First-principles data

zinc-blende CdTe (F-43m); PET-MAD-S 1.6 (machine-learned potential); volume 35.2 Å^3/atom; vs experimental value: volume 34.01 Å³/atom (diffraction)
SnSi3O8 (P3m1); SevenNet-0 (machine-learned potential); volume 19.8 Å^3/atom
MoAg (Cmmm), -1.2% uniaxial strain along [100]; DFT-PBEsol; volume 15.8 Å^3/atom
thortveitite-type Mg2As2O7, uniaxial strain ∥ [100]: +2%; DFT-r2SCAN; volume 11.9 Å^3/atom; vs experimental value: unstrained Mg2As2O7 (C2/m): volume 11.77 Å³/atom (diffraction)
BiF3 (Pm-3m); DFT-PBEsol; volume 23.0 Å^3/atom; vs experimental value: BiF3 (Fm-3m): volume 12.09 Å³/atom (295 K, diffraction)
SnF4 (I4/mmm), 2 GPa; r2SCAN+D3(BJ); volume 12.3 Å^3/atom; vs experimental value: SnF4 (I4/mmm) at ambient pressure: volume 13.01 Å³/atom (diffraction)
Ba2AgO6I (Fm-3m), at 9 GPa; MACE-MPA-0 (machine-learned potential); volume 14.5 Å^3/atom
GaAlP2 (P-4m2), +0.75% uniaxial strain along [100]; PBE+D3(BJ); volume 20.4 Å^3/atom
Ge3Si3N8 (Imm2); optB88-vdW; volume 9.5 Å^3/atom
Sn4SSe3 (Pm); DFT (LDA); volume 24.7 Å^3/atom
AuGdAs (Pnma); PBE+U; volume 21.7 Å^3/atom
In2NP (P-4m2); DFT-PBE; volume 20.7 Å^3/atom
HfZn2GeO6 (R3), 4 GPa; DFT-PBEsol; volume 10.3 Å^3/atom
InB5As6 (Amm2); GFN1-xTB (tight binding) (remark: doubtful: it relaxed to a cell whose proportions differ from the given one's by over 8%); volume 17.5 Å^3/atom
MnVZr (Imma), uniaxial strain ∥ [010]: +1.5%; MACE-MPA-0 (machine-learned potential) (remark: doubtful: it relaxed to a cell whose proportions differ from the given one's by over 8%); volume 15.5 Å^3/atom
Pd3Ag3Sb2 (I-4m2); MACE-MPA-0 (machine-learned potential); volume 18.1 Å^3/atom